## BiScO3 [R3m]
r²SCAN results
remark: doubtful: it includes the strain energy of another functional's geometry
formation energy: -2.5 eV/atom

## 2H-WS₂ [P6₃/mmc], under uniaxial strain of -2.25% in the [112̄0] direction, other dimensions fixed
HSE06@PBE results
calculated band gap: 1.5 eV
observed: unstrained WS2 (P63/mmc): band gap 1.4 eV (indirect, bulk)

## hexagonal TiBaS₃ [P6₃/mmc], ε_[11̄00] = -0.5%, uniaxial
SevenNet-0+D3(BJ) (machine-learned potential) results
volume: 22 Å³/atom
observed: unstrained TiBaS3 (P63/mmc): volume 22.92 Å³/atom (diffraction)

## NiFe₂MnB₂ [Cmm2]
SevenNet-l3i5 (machine-learned potential) results
remark: without LO-TO splitting
highest zone-center phonon frequency: 558 cm-1

## MgZnSe2 [R3m]
GGA-PBEsol results
hole mass (harmonic mean over directions): 0.309 m_e
shear modulus (Hill average): 19.97 GPa
Young's modulus (Hill average): 53.47 GPa
elastic constant C11: 87.63 GPa
elastic constant C12: 40.65 GPa

## InCuPI [I2₁2₁2₁], sheared by +4.5% between the [010] and [001] axes
revPBE results
calculated smallest direct gap: 0.337 eV

## Al₂Fe [I4/mmm], same cell size and shape as RuAl₂
GGA-PBEsol results
remark: doubtful
density of states within about 0.2 eV of the Fermi level: 0.236 states/eV per atom

## Ta2NbBiO10 [Pm]
GGA-PBE results
remark: doubtful
density of states within about 0.4 eV of the Fermi level: 0.136 states/eV per atom

## GaCu₃N [Pm3̄m], external pressure of 2.5 GPa
r²SCAN results
density of states within about 0.2 eV of the Fermi level: 0.360 states/eV per atom

## Co₅CuS₈ [F4̄3m]
GGA-PBE results
density of states within about 0.4 eV of the Fermi level: 0.563 states/eV per atom

## CdS [P6₃/mmc], ε_[112̄0] = +2%, uniaxial
GGA-PBEsol results
mean transverse strain: -0.698 %

## Sb₂S₃, sheet
GGA-PBE results
mean in-plane Young's modulus of the sheet: 71.64 N/m

## AuCu₂Ag [P3m1]
GGA-PBEsol results
lattice constant a: 2.753 Å
lattice constant c: 8.727 Å
density: 12.52 g/cm³
mean distance to the nearest neighbour: 2.587 Å
shortest distance from Ag to its first shell of neighbours: 2.690 Å
longest distance from Ag to its first shell of neighbours: 2.941 Å

## ScBN₂ [Pmma]
rev-vdW-DF2 results
formation energy: -1.0 eV/atom

## Cd4SnS3Te2 [I4mm], at 1.5 GPa
r²SCAN results
lattice constant a: 4.124 Å
lattice constant c: 28.25 Å
density: 6.358 g/cm³
mean distance to the nearest neighbour: 2.663 Å
shortest distance from Te to its first shell of neighbours: 2.925 Å
longest distance from Te to its first shell of neighbours: 2.940 Å

## AlIn₄N₅ [C2/m]
optB88-vdW results
calculated band gap: 0.5 eV

## Ge₃Si [P6₃mc], -0.8% (0001) biaxial strain
MACE-MPA-0 (machine-learned potential) results
energy relative to the unstrained cell: 1.566 meV/atom
mean in-plane stress, positive in tension: -1.410 GPa

## NaCl-type HfC, sheared by +1.12% between the [001] and [110] axes
vdW-DF2 results
remark: without LO-TO splitting
highest zone-center phonon frequency: 385 cm-1

## ZnCs₃Br₅ [I4/mcm], -4.5% (001) biaxial strain
PET-OMAD-S (machine-learned potential) results
volume: 36 Å³/atom

## Ti2CN [P4/mmm]
GGA-PBE results
lattice constant a: 3.032 Å
lattice constant c: 4.290 Å
density: 5.125 g/cm³
mean distance to the nearest neighbour: 2.144 Å

## wurtzite AlSb [P6₃mc]
GGA-PBEsol results
bulk modulus: 54 GPa
observed: AlSb (F-43m): bulk modulus 59.2 GPa (298 K, adiabatic)

## AlB₅N₆ [Amm2], external pressure of 1.5 GPa
PBE+D3(BJ) results
lattice constant a: 6.370 Å
lattice constant b: 2.584 Å
lattice constant c: 13.73 Å
density: 2.425 g/cm³
mean distance to the nearest neighbour: 1.472 Å
shortest distance from N to its first shell of neighbours: 1.375 Å

## Al₃Ga₂P₃As₂ [R3m], +0.75% (0001) biaxial strain
PET-OMat-S (machine-learned potential) results
energy relative to the unstrained cell: 1.266 meV/atom
mean in-plane stress, positive in tension: 1.218 GPa

## Zn₅Mg₂STe₆ [R3m], same cell size and shape as Cd₂Zn₅STe₆
GGA-PBE results
mean distance to the nearest neighbour: 2.649 Å
mean distance from the Mg site to its 4 nearest neighbours: 2.779 Å

## PtMnGe [P6₃/mmc], ISPIN = 1
GGA-PBE results
volume: 14 Å³/atom

## NbNaN₂ [R3̄m], +3% (0001) biaxial strain
PET-MAD-S 1.6 (machine-learned potential) results
volume: 12 Å³/atom

## VTi₂Hf₂N₅ [R3m]
GGA-PBE results
formation energy: -1.6 eV/atom

## CuYOS [Pmm2], external pressure of 20 GPa
AM05+U results
volume: 14 Å³/atom

## δ-MoN [P6₃mc], under uniaxial strain of +2.25% in the [0001] direction, other dimensions fixed
GGA-PBE results
mean distance to the nearest neighbour: 2.163 Å
shortest distance from N to its first shell of neighbours: 2.143 Å
longest distance from N to its first shell of neighbours: 2.264 Å

## ZnCaPI [R3m]
r²SCAN results
mean electron effective mass: 0.48 m_e

## CdSnO3 [C2/m], +0.8% biaxial strain in the (100) plane
HSE06@PBE results
calculated smallest direct gap: 2.278 eV
observed: unstrained CdSnO3 (Pnma): band gap 3.0 eV (powder)

## TaCuS₃ [Pnma], +1% (001) biaxial strain
r2SCAN0 results
calculated smallest direct gap: 2.084 eV
observed: unstrained TaCuS3 (Pnma): band gap 1.24 eV (photoluminescence)